CdSb (space group Pbca) by DFT (r2SCAN) => average volume per atom 29.4 Å³ per atom; vs lab value: volume 28.46 Å³/atom (diffraction)
ZnSnPF (space group P4/mmm, tetragonal) by CHGNet 0.3.0 (machine-learned potential) => average volume per atom 19.1 Å³ per atom